DFT results

* SrHOCl(112̄0) slab [P6₃mc], 4.1 Å thick: DFT-HSE06 surface energy 0.41 J/m2
* ScTiSnN [P3̄m1], neutral Sn-on-Ti antisite defect (SnTi), supercell size: 32 atoms: BEEF-vdW density of states within about 0.4 eV of the Fermi level 0.477 states/eV per atom
* Mg₂Zn₂Al, (100) surface slab, ~13 Å thick, indexed on the ordered crystal's axes, outermost Mg replaced by Pb: DFT-HSE06 (remark: doubtful) density of states within about 0.2 eV of the Fermi level 0.338 states/eV per atom
* EuHBr (europium hydride bromide) [P4/nmm], (100) surface, 8.1 Å thick: HISS largest spin moment on one atom 6.839 μB
* Ir2Ni3Cu3Al8 [P4mm], Li substituting for Cu (next to 8 Al, 1 Cu and 5 Ir), 1 in 6: DFT-r2SCAN lattice constant a 4.140 Å, lattice constant c 11.86 Å, mean distance from the doped site to its 14 nearest neighbours 2.747 Å, change in volume per atom 0.164 %
* SrNiTeO₆(112̄0) slab [P312], 7.5 Å thick: PBEsol+U (remark: doubtful: it includes the strain energy of another functional's geometry) surface energy 1.37 J/m2
* GaAl₄AsSb₄(112̄0) slab [R3m], 4.3 Å thick: vdW-DF-cx (remark: doubtful: it includes the strain energy of another functional's geometry) surface energy 0.60 J/m2
* MnCN₂ (manganese(II) carbodiimide) [R3̄m], P-for-N substitution (PN), sublattice concentration 1/16: DD-RSH-CAM calculated widest gap near the Fermi level 3.299 eV, calculated gap between filled and empty levels 3.299 eV, net spin moment of the cell 0.000 μB, largest spin moment on one atom 4.640 μB [observed: undoped MnCN2 (R-3m): band gap = 3.4 eV (powder, 295 K, N K-edge X-ray emission and absorption)]
* Zr2N2AtI [C2/c]: r2SCAN+D3(BJ) electron effective mass 0.44 m_e
* HfZrO₂ [P321]: DFT-HSE06 energy of mixing from ZrO and HfO in the P-62m structure 0.279 meV/atom
* Ti₄C₂PSe [P6̄m2], neutral P-on-Se antisite defect (PSe), 32-atom cell, μi = μi(pure element): DFT-PBEsol formation energy 0.37 eV
* BaY₂Ag₃ [P4/mmm]: DFT-HSE06 calculated band gap 0.00 eV